Simulation summary

Pd4Au5 (I4/mmm) was studied in r2SCAN, where its V/N equals 16.3 Å3/atom.
Cd2Hg2MgZn5Se10 (Pm) was studied in PET-OMAD-S (machine-learned potential), where its modulus of rigidity (Hill average) equals 19.41 GPa, its Hill Young's modulus EH equals 52.06 GPa, its highest Gamma-point phonon wavenumber of the calculated cell equals 297.7 1/cm, its excess enthalpy over a mechanical mixture of R3m CdHgZn3Se5 and R3m CdHgMg3Se5 equals 3.241 meV/atom, its Hill-averaged Poisson ratio equals 0.341 and its polycrystalline P-wave velocity equals 3.713 km/s.
A neutral Zr-on-Hf antisite (13-fold site) in ordered Hf1.5Zr0.5Rh (P4/mmm) (simulation box of 24 atoms) was studied in r2SCAN+SOC, where its mean density of states in a window of roughly ±0.4 eV centred on EF equals 0.795 states/eV per atom.
Within HSE03, Zr8NO2 (P-3m1) is found to have a mean density of states in a window of roughly ±0.4 eV centred on EF of 0.632 states/eV per atom.
Within MS-B86bl, a neutral Ni vacancy (next to 4 Ge and 8 Ni) in TiNi6Ge (P4/mmm) (32-atom cell, from the pure elements) (remark: doubtful: it includes the strain energy of another functional's geometry) is found to have a defect formation enthalpy ΔHf of 1.24 eV.
TiAg2F8 (P-3m1) was studied in BLYP, where its ΔEf equals -2.23 eV/atom.
Within PBEsol, a neutral Al vacancy (4-fold site) in inverse spinel nickel aluminum oxide (Imma) (simulation box of 28 atoms) is found to have a theoretical occupied-unoccupied gap of 0.000 eV.
Sc2MoGa5 (I4mm) was studied in HSE03, where its mean density of states in a window of roughly ±0.2 eV centred on EF equals 0.373 states/eV per atom.
the Ti4NbRu5 (110) surface (P4/mmm) (film thickness 8.7 Å) was studied in r2SCAN+SOC, where its mean density of states in a window of roughly ±0.2 eV centred on EF equals 0.658 states/eV per atom.
the rutile lead(IV) oxide (110) surface (film thickness 7.1 Å) was studied in mTASK, where its ionisation energy equals 7.83 eV.
the Ti2AlC (11-20) surface (R3m) (film thickness 4.5 Å) was studied in LDA, where its mean density of states in a window of roughly ±0.2 eV centred on EF equals 0.936 states/eV per atom.
The (100) face of zinc(II) oxide (ZnO) (Pnma) (film thickness 14.2 Å) was studied in r2SCAN-L, where its ionisation energy equals 5.71 eV. Measurements on ZnO (P63mc) find an ionisation energy of 7.82 eV (photoemission threshold).
Lu substituting for La (site 1 of 4) in H-type lanthanum disilicate (1 in every 8 substituted) was studied in PBEsol, where its substitutional energy equals 0.78 eV.
SrNb2V2O11 (Cm) was studied in r2SCAN, where its theoretical maximum bandgap in the neighbourhood of the Fermi energy equals 2.727 eV and its theoretical occupied-unoccupied gap equals 2.727 eV. As measured, it has a band gap of 2.01 eV (powder, UV-vis diffuse reflectance).
A neutral Te-on-S antisite (site 2 of 4) in Mo4S4SeTe3 (Cm) (24-atom simulation cell, with respect to the elemental phases) was studied in rev-vdW-DF2, where its defect formation enthalpy ΔHf equals 1.13 eV.
CuMn2Se4 (Fd-3m) was studied in GAM, where its mean density of states in a window of roughly ±0.4 eV centred on EF equals 0.416 states/eV per atom, its spin polarization around the Fermi energy equals 81.55 % and its largest atomic spin magnetic moment equals 3.879 Bohr magnetons.
Within PET-MAD-S 1.6 (machine-learned potential), Sc substituting for Zr in ZrMnFeP2 (I-4m2) (1 in every 5 substituted) is found to have a substitutional energy of -0.26 eV.
Within optB88-vdW, Ca4MgTe4S (Immm) is found to have a ΔEf of -1.75 eV/atom.
Within PET-OMAD-S (machine-learned potential), Ca2AuGa (Amm2) is found to have a ΔEf of -0.60 eV/atom.
Within AM05, Ti4Fe3RuAl8 (P-43m) is found to have a ΔEf of -0.44 eV/atom.
Within LDA, the Mn4GeS8 (001) surface (F-43m) (film thickness 9.3 Å) is found to have a mean density of states in a window of roughly ±0.2 eV centred on EF of 0.513 states/eV per atom, a spin polarization around the Fermi energy of 42.03 % and a largest atomic spin magnetic moment of 3.918 Bohr magnetons.
Within HSE06, the Sc3Rh4Cu (10-10) surface (R-3m) (film thickness 5.1 Å) is found to have a mean density of states in a window of roughly ±0.2 eV centred on EF of 0.316 states/eV per atom.
Fr2ScAgCl6 (Fm-3m) was studied in HSE06, where its theoretical band gap equals 4.95 eV.
the Zr2NbPd (110) surface (P4/mmm) (film thickness 4.7 Å) was studied in r2SCAN, where its surface energy equals 1.74 J m⁻².